Calculated properties

Ba₄Ni (space group Pm-3m, no. 221) by DFT (LDA) => V/N 40.6 Å3/atom
Ti₃Ni₃PtBi₄ (space group Cm, no. 8) by DFT (r2SCAN) => V/N 20.4 Å3/atom
CsGaSe₂ (space group C2/c, no. 15) by DFT (r2SCAN) => V/N 35.0 Å3/atom
SrRhO₃ (space group Imma, no. 74) by DFT-PBEsol => V/N 12.0 Å3/atom
Y₄Zn₃In (space group R-3m, no. 166), +2% biaxial strain in the (11-20) plane by DFT-PBEsol => V/N 23.4 Å3/atom
NbVPt₂ (space group P4/mmm, no. 123) by PET-OMat-S (machine-learned potential) => V/N 15.4 Å3/atom
Nb₃AlN₂ (space group P6₃/mmc, no. 194), -2% biaxial strain in the (0001) plane by SevenNet-0 (machine-learned potential) => V/N 13.2 Å3/atom
MgHgSi₂As₄ (space group C2, no. 5) by DFT-PBEsol => V/N 23.6 Å3/atom
C₂H₆Hg (space group P2₁/c, no. 14), at 1 GPa by PET-OMat-S+D3(BJ) (machine-learned potential) => V/N 9.8 Å3/atom
Si4Ge3Sn (space group Pmm2), +1.5% biaxial strain in the (010) plane by DFT (r2SCAN) => V/N 23.2 Å3/atom
Heusler MnCo₂Si by TM => V/N 10.8 Å3/atom [experiment: volume = 11.09 Å³/atom (diffraction)]
Sr₄Sb₂Se (space group I4/mmm, no. 139) by DFT (LDA) => V/N 36.3 Å3/atom